Simulation summary

According to MACE-MPA-0 (machine-learned potential), columbite cadmium metaniobate has a volume of 13.1 Å³/atom. At the PET-OMat-S (machine-learned potential) level, CdGe4Se5 in I4/mmm, #139 shows a volume of 23.0 Å³/atom. At the non-SCC DFTB (tight binding) level, 3C-carborundum shows a volume of 10.5 Å³/atom. As measured, SiC (F-43m) has a volume of 10.35 Å³/atom (diffraction). According to HSE06+D3(BJ), C20H20F6O4PS12 in P-1 (at 1.5 GPa) has a volume of 10.7 Å³/atom. Experimentally, C20H20F6O4PS12 (P-1) at ambient pressure has a volume of 12.20 Å³/atom (293 K, diffraction). According to r2SCAN, Ag2InSbSe4 in I-4m2, #119 (-0.5% (001) biaxial strain) has a volume of 23.0 Å³/atom. According to PET-OMat-S (machine-learned potential), Nb5Ag2 in I4/mmm, #139 (+1.2% (110) biaxial strain) has a volume of 18.4 Å³/atom. According to MACE-MPA-0 (machine-learned potential), Mn5Hg in Cmmm has a volume of 13.4 Å³/atom. According to r2SCAN, TlICl6 in R-3m, #166 has a volume of 33.0 Å³/atom. At the PBEsol level, SnSeO in P31, #144 shows a volume of 24.5 Å³/atom. According to r2SCAN+D4, dimercury diiodide in F-43m, #216 (at 0.5 GPa) has a volume of 45.1 Å³/atom. In the lab, HgI (I4/mmm) at ambient pressure shows a volume of 34.92 Å³/atom (150 K, diffraction). According to vdW-DF3-opt1, Ni2GeS4 in Fd-3m, #227 (-1.5% (001) biaxial strain) has a volume of 16.5 Å³/atom. At the GAM level, BaPbSnO4 in Cmc21, #36 shows a volume of 17.2 Å³/atom. According to r2SCAN, ZnIn3AsSe4 in P1, #1 (P1 ordering, 44% unlike pairs) has a volume of 28.0 Å³/atom. According to r2SCAN, Ni5Au in P4/mmm, #123 has a volume of 11.8 Å³/atom. According to HSE06+D3, Na2H16SO12 in P-1, #2 has a volume of 8.4 Å³/atom. Measurements on Na2H16SO12 (P-1) find a volume of 8.45 Å³/atom (293 K, diffraction). According to HSE06, FePd6Cu in P4/mmm, #123 (remark: doubtful) has a volume of 14.4 Å³/atom.